Computed values

WReCo2P2 (Pmn21), (100) surface, 3.8 Å film by DFT (PBE) -> surface formation energy 2.3 J/m^2
α-PbF2 (Pnma) by DFT (PBEsol) -> calculated E_gap 4.2 eV [expt.: PbF2 (Fm-3m): band gap = 5.84 eV (298 K, reflectance)]